Calculated properties

DFT (PBEsol) predicts that Ru2PbSi in P21 has a volume of 15.9 Å³/atom.
PBE0@PBE gives an ultrathin sheet of lead phosphide (PbP) an ionization potential of 5.75 eV.
SevenNet-l3i5 (machine-learned potential) predicts that Co2Pt3Si10 in I4/mmm has a lowest optical phonon at the zone centre (negative if imaginary) of 41.58 cm⁻¹.
DFT (PBE) gives HfO2 in Pca21 (remark: without LO-TO splitting) a highest zone-center phonon of 720 cm-1. In experiments on HfO2 (P21/c), the highest zone-centre phonon is 773 cm⁻¹ (Raman scattering).
DFT (LDA) gives MnI2 in C2/m (+2.4% uniaxial strain along [010]) (remark: doubtful) an electron effective mass of 1.38 m_e.
DFT (PBE) gives cubic Nb-Mn-Co-Tl compound NbMnCoTl in F-43m, #216 (remark: not the ground state) a density of states at the Fermi level of 1.387 states/eV per atom, a mean Fermi velocity of 1.846 10⁵ m/s, a spin polarisation near the Fermi level of -49.15 % and a largest spin moment on one atom of 3.017 μB.
DFT (PBEsol) gives rhombohedral Ga5P3As2 in R3m, #160 a lattice constant a of 3.907 Å, a lattice constant c of 47.85 Å, a density of 4.658 g/cm³ and a mean distance to the nearest neighbour of 2.376 Å.
DFT (LDA) predicts that hexagonal GaBNAs in P-6m2, #187 (uniaxial strain ε = +2% along [11-20]) (remark: without LO-TO splitting) has a highest zone-center phonon of 924 cm-1.
DFT (r2SCAN) predicts that hexagonal molybdenum rhenium selenide (MoReSe4) in P-6m2, #187 (under an applied pressure of 1.5 GPa) has a density of states within about 0.2 eV of the Fermi level of 0.500 states/eV per atom.
DFT (LDA) gives an ultrathin sheet of Sn2Ge2S4TeSe3 (both in-plane lattice constants changed by -0.8%) an energy relative to the unstrained cell of 1.620 meV/atom and a mean in-plane stress, positive in tension of -0.806 N/m.
DFT (PBE) predicts that orthorhombic indium aluminum nitride (InAlN2) in Pmc21, #26 has a volume of 13.1 Å³/atom.
r²SCAN+rVV10 predicts that L12 Ni3Pd in Pm-3m, #221 (remark: doubtful) has a mean Fermi velocity of 2.617 10⁵ m/s.
GFN1-xTB (tight binding) predicts that ZrMoS4 in P-6m2 (-0.8% biaxial strain in the (0001) plane) (remark: doubtful: it relaxed to a cell whose proportions differ from the given one's by over 8%) has a volume of 19.2 Å³/atom.
DFT (PBE) predicts that orthorhombic titanium tungsten silicide (Ti3WSi8) in Amm2, #38 (uniaxial strain ε = -1% along [100]) has a longest distance from Ti to its first shell of neighbours of 2.832 Å and a mean transverse strain of 0.338 %.
optB88-vdW gives hexagonal Au-Pt compound Au2Pt in P63/mmc, #194 (remark: doubtful: it includes the strain energy of another functional's geometry) a formation energy of 0.16 eV/atom.
vdW-DF gives monoclinic cadmium zinc oxide (CdZn4O5) in Cm, #8 a hole mass (harmonic mean over directions) of 0.392 m_e.